{"compound": "LaYAl₂O₆", "space_group": "Imm2", "system": "neutral aluminum antisite on the yttrium site (AlY), vs. pure elements, 40 atoms/cell", "method": "MACE-MPA-0+D3(BJ) (machine-learned potential)", "E_f [eV]": 4.12}
{"compound": "SnGeSi", "space_group": "C2/m", "system": "(100) surface, 12.4 Å film, hydrogen-capped", "method": "DFT-PBEsol", "theoretical band gap E_g [eV]": 0.41}
{"compound": "Pd", "system": "(111) surface plane, 6.8 Å thick", "method": "optB88-vdW", "E_vac − E_F [eV]": 5.55, "experiment": "work function = 5.68 eV (single crystal, (111) face, photoelectron threshold yield in ultrahigh vacuum)"}
{"compound": "Zr₂AlN MAX phase", "system": "neutral vacancy on the aluminum sublattice (VAl), vs. pure elements, 32 atoms/cell", "method": "DFT-r2SCAN", "remark": "doubtful: it includes the strain energy of another functional's geometry", "E_f [eV]": 3.09}
{"compound": "YSc₂Al₂N₅", "space_group": "Immm", "method": "PET-MAD-S 1.6 (machine-learned potential)", "remark": "doubtful: the cell and its end members may not have kept one structure", "ΔE_mix vs. Immm YSc₄N₅ and Immm YAl₄N₅ [meV/atom]": 105.4}
{"compound": "Cu₄OSe", "space_group": "P4̄3m", "system": "(110) surface plane, 9.9 Å thick", "method": "r2SCAN+rVV10", "electron affinity χ [eV]": 5.09}
{"compound": "InGaNAs", "space_group": "R3m", "system": "neutral arsenic antisite on the indium site (AsIn), 28-atom host supercell", "method": "DFT-PBE", "mean outward displacement of first-shell atoms from the defect site [Å]": 0.018, "largest host-atom relaxation distance [Å]": 0.149}
{"compound": "Ga4AlAs4Sb", "space_group": "P1", "method": "DFT-PBEsol", "a-axis length [Å]": 4.075, "lattice parameter b [Å]": 5.741, "c-axis length [Å]": 10.77}
{"compound": "LiNbO3-type LiTaO₃", "system": "neutral vacancy on the lithium sublattice (VLi), vs. pure elements, 40 atoms/cell", "method": "DFT-PBE", "remark": "doubtful: it includes the strain energy of another functional's geometry", "E_f [eV]": 5.05}
{"compound": "WSTe", "space_group": "P6̄m2", "system": "neutral vacancy on the sulfur sublattice (VS), (0001) biaxial strain ε = -1.2%, 24-atom cell, relative to the pure elements", "method": "PBE+D3(BJ)", "remark": "doubtful", "E_f [eV]": 3.89}
{"compound": "TiNbSi₄", "space_group": "F222", "system": "(110) surface plane, 4.1 Å thick", "method": "DFT (LDA)", "density of states N(E) averaged over approximately E_F ± 0.2 eV [states/eV per atom]": 0.769}
{"compound": "baddeleyite-type NbNO", "space_group": "P21/c", "system": "(001) surface, 7.7 Å film", "method": "MACE-MPA-0 (machine-learned potential)", "surface energy σ [J m-2]": 1.13}
{"compound": "CsRbSnBr3I3", "space_group": "C2", "method": "DFT-PBE", "remark": "doubtful: it includes the strain energy of another functional's geometry", "formation energy [eV/atom]": -1.15}
{"compound": "Hf₂ZrTi₂N₅", "space_group": "C2/m", "method": "RPBE", "density of states N(E) averaged over approximately E_F ± 0.4 eV [states/eV per atom]": 0.387}
{"compound": "Ag₄CuAl₅", "space_group": "P6̄m2", "method": "DFT (LDA)", "density of states N(E) averaged over approximately E_F ± 0.4 eV [states/eV per atom]": 0.269}
{"compound": "Ge₃C", "space_group": "P4̄m2", "system": "gallium substitutional on germanium (GaGe) (site 2 of 4), with 8.33% gallium", "method": "DFT-PBEsol", "density of states N(E) averaged over approximately E_F ± 0.4 eV [states/eV per atom]": 0.125}
{"compound": "ZrHfO4", "space_group": "I-4m2", "system": "(100) surface, 8.1 Å film", "method": "DFT-PBEsol", "electron affinity χ [eV]": 2.92}
{"compound": "NaLiCr₂F₈", "space_group": "Immm", "method": "DFT-r2SCAN", "remark": "doubtful: it includes the strain energy of another functional's geometry", "formation energy [eV/atom]": -3.09}
{"compound": "SbNbO₄", "space_group": "Pna2₁", "system": "tin substitutional on antimony (SnSb), with 25% tin", "method": "DFT-r2SCAN", "total spin moment m_s of the cell [μB]": 1}
{"compound": "NiO", "space_group": "R-3m", "system": "neutral O interstitial, 28-atom cell", "method": "DFT-PBEsol", "largest host-atom relaxation distance [Å]": 0.705}
{"compound": "AlGaP₂", "space_group": "P4̄m2", "system": "neutral vacancy on the gallium sublattice (VGa), 32-atom host supercell", "method": "DFT-PBE", "remark": "doubtful: the moment doesn't fit the electron count, so bands are partly filled on this k-mesh", "total spin moment m_s of the cell [μB]": 1.889, "largest atomic spin magnetic moment [μB]": 0.169}
{"compound": "AlInGa₂P₄", "space_group": "I4̄2m", "method": "CHGNet 0.3.0 (machine-learned potential)", "mean atomic volume [Å3/atom]": 21.9}
{"compound": "ZrWN₂", "space_group": "P6̄m2", "system": "(112̄0) surface plane, 7.3 Å thick", "method": "BLYP", "E_vac − E_F [eV]": 2.65}
{"compound": "2H Cu₃Al martensite", "system": "(001) surface plane, 13.7 Å thick", "method": "DFT (LDA)", "remark": "doubtful: it includes the strain energy of another functional's geometry", "surface energy σ [J m-2]": 1.58}
{"compound": "gamma-GaSe", "space_group": "R3m", "system": "sheet, 4 layers", "method": "revPBE+D3(BJ)", "remark": "doubtful", "electron affinity χ [eV]": 3.94, "experiment": "GaSe (phase not stated): electron affinity = 3.35 eV"}
{"compound": "Al", "space_group": "I4/mmm", "method": "PET-MAD-S 1.6 (machine-learned potential)", "C44 [GPa]": 36.90, "Voigt-Reuss-Hill Poisson ratio ν_VRH": 0.335, "longitudinal sound velocity v_l (polycrystalline) [km s⁻¹]": 6.684, "transverse elastic wave velocity in the polycrystal [km s⁻¹]": 3.333, "θ_D from elastic constants [K]": 442.5, "experiment": "Al (Fm-3m): transverse speed of sound = 3.04 km/s (298 K), Debye temperature = 426 K (calorimetric); Al (phase not stated): Poisson's ratio = 0.337 (80 K), longitudinal speed of sound = 6.42 km/s (bulk (plate) velocity)"}
{"compound": "TiVO4", "space_group": "Pmc21", "method": "DFT-HSE06", "magnetic moment [Bohr magnetons per atom]": 0.17}
{"compound": "HfTiN₂", "space_group": "Pmmn", "method": "PW91", "density of states N(E) averaged over approximately E_F ± 0.2 eV [states/eV per atom]": 0.364}
{"compound": "orthorhombic Bi₂Se₃", "space_group": "Pnma", "system": "isolated sheet, 2-layer-thick film", "method": "optB88-vdW", "ionization potential [eV]": 5.46}
{"compound": "LaPd₂Ge₂", "space_group": "I4/mmm", "system": "barium substitutional on lanthanum (BaLa), sublattice concentration 1/5", "method": "DFT-r2SCAN", "a-axis length [Å]": 4.425, "c-axis length [Å]": 10.12, "mean distance between the dopant and its 16 nearest neighbours [Å]": 3.398, "change in average atomic volume [%]": 1.762}
{"compound": "Sn₃GeSe₈", "space_group": "P2/m", "method": "HSE06@PBE", "theoretical band gap E_g [eV]": 0.84}
{"compound": "zinc blende AlP", "system": "(110) surface plane, 11.6 Å thick", "method": "DFT (LDA)", "electron affinity χ [eV]": 4.60}